First-principles data

vdW-DF predicts that V2InC (space group P63/mmc) (-3% biaxial strain in the (0001) plane) has a calculated energy gap of 0.00 eV. DFT-HSE06 predicts that TlGaPAs (space group Pmm2) (+1.5% biaxial strain in the (001) plane) (remark: doubtful: the step to a band edge, which was taken from another method's bands, may not hold here) has a calculated energy gap of 0.00 eV. GFN1-xTB (tight binding) predicts that ordered WS₀.₅Se₁.₅ (space group P3m1) (biaxially strained by -1.2% in the (0001) plane) (remark: doubtful: it relaxed to a cell whose proportions differ from the given one's by over 8%) has a calculated energy gap of 1.38 eV. MS2 gives R-phase bismuth ferrite (biaxially strained by +2% in the (0001) plane) a calculated energy gap of 0.00 eV. HSE06@PBE gives InGa₂AlO₆ (space group R3) (-3% axial strain in the [11̄00] direction) a calculated energy gap of 4.00 eV. When BaTiO3 (perovskite, P4mm) is measured, the band gap is 3.3 eV (approximate). GW (G₀W₀@PBE) gives rhombohedral barium titanate a calculated energy gap of 4.30 eV. DFT-r2SCAN predicts that ordered In₁.₅Al₀.₅O₃ (space group R3) (biaxially strained by +0.5% in the (112̄0) plane) has a calculated energy gap of 2.37 eV. In experiments on unstrained Cs3Sb2Br9 (P-3m1), the optical gap is 2.3 eV (powder). DFT-PBE predicts that trigonal cesium antimony bromide (-1% axial strain in the [11̄00] direction) has a calculated energy gap of 2.02 eV. DFT-HSE06 predicts that a freestanding sheet of lutetium chloride has a calculated energy gap of 6.86 eV. In experiments on WS2 (3R, R3m) at ambient pressure, the optical gap is 2.07 eV. HSE06@PBE gives rhombohedral tungsten disulfide (under 1 GPa) a calculated energy gap of 1.27 eV. PBE+D3 gives Ca₂ZnGe (space group Fmmm) a calculated energy gap of 0.00 eV. DFT-HSE06 gives SnZrO₃ (space group Pm3̄m) a calculated energy gap of 2.68 eV. mBJ predicts that InAl3O6 (space group Cm) has a calculated energy gap of 5.15 eV. DFT-PBEsol predicts that Nb3N2O3 (space group Cmc21) has a calculated energy gap of 0.00 eV. DFT-r2SCAN gives AlB3N3P (space group P3m1) (at 1.5 GPa) a calculated energy gap of 0.00 eV. WC gives Y166 (space group P6/mmm) (+1.2% axial strain in the [0001] direction) a calculated energy gap of 0.00 eV. rSCAN predicts that HfVSiGe (space group Pmm2) has a calculated energy gap of 0.00 eV. HSE06@PBE gives K₃MoBr₆ (space group Fm3̄m) (same cell size and shape as K₃MoCl₆) a calculated energy gap of 2.81 eV. DFT (LDA) predicts that Sn3SSeTe (space group P3m1) (on the lattice of Pb3SSeTe) has a calculated energy gap of 0.42 eV. WC predicts that PbRuO₃ (space group I4/mcm) has a calculated energy gap of 0.00 eV. HSE06@PBE predicts that CSi₂O₆ (space group C2) has a calculated energy gap of 8.26 eV. GW (G₀W₀@PBE) predicts that GaAlSeS (space group P3m1) (biaxially strained by +2.4% in the (0001) plane, cell otherwise fixed) has a calculated energy gap of 2.01 eV. AM05 predicts that LaLi₂In (space group Fm3̄m) (under 2 GPa) has a calculated energy gap of 0.00 eV. DFT-PBE predicts that CdSnSb₂ (space group R3m) has a calculated energy gap of 0.00 eV.